Calculated properties

| crystal | symmetry | case | method | remark | theoretical E<sub>g</sub> [eV] | experimental value |
|---|---|---|---|---|---|---|
| MoSeTe | P63mc | +1.5% biaxial strain in the (0001) plane | HSE06@PBE | - | 0.99 | - |
| BiAlSb<sub>2</sub> | P-4m2 | - | r2SCAN+rVV10 | - | 0.00 | - |
| CSi3O8 | P3 | - | r²SCAN | - | 6.33 | - |
| zinc-blende Si<sub>0.5</sub>Sn<sub>0.5</sub> | - | - | HSE06 | - | 1.00 | - |
| cubic ZrO2 | Fm-3m | at 6 GPa | r2SCAN+rVV10 | - | 3.94 | ZrO2 (cubic fluorite, Fm-3m) at ambient pressure: band gap 5.8 eV (indirect) |
| In<sub>2</sub>AlGaO<sub>6</sub> | Cm | - | PBE0@PBE | - | 4.55 | - |
| HfVO4 | Pc | spins ferromagnetic | LDA | - | 0.00 | - |
| tetragonal perovskite PbTiO<sub>3</sub> | - | +2.4% [110] uniaxial strain | PBEsol | - | 1.62 | - |
| K<sub>2</sub>TaNbO<sub>6</sub> | P4/mmm | - | HSE06 | - | 2.81 | KTa0.5Nb0.5O3 (alloy): band gap 3.6 eV |
| GeSi5 | P3m1 | - | GW (G0W0 from PBE) | - | 1.03 | - |
| WRu2Al | P4/mmm | - | r²SCAN | - | 0.00 | - |
| Mg<sub>2</sub>SnGeN<sub>4</sub> | Pc | biaxially strained by +1% in the (001) plane | mBJ | - | 3.09 | - |
| Au<sub>2</sub>AgSn | Amm2 | +1.5% [001] uniaxial strain | PBEsol | - | 0.00 | - |
| LaNbO4 | I41/a | at 6 GPa | r2SCANh | doubtful: the step to a band edge, which was taken from another method's bands, may not hold here | 5.48 | LaNbO4 (C2/c): optical gap 4.35 eV (from a fit that allows for excitons, at an unstated temperature, by diffuse reflectance, on a powder) |
| LiNbO<sub>3</sub> | P4mm | - | B3LYP | - | 3.62 | LiNbO3 (R3c): band gap 4.0 eV (approximate) |
| perovskite KZnF3 | Pm-3m | +2% uniaxial strain along [001], other dimensions held | HSE06@PBE | - | 6.17 | - |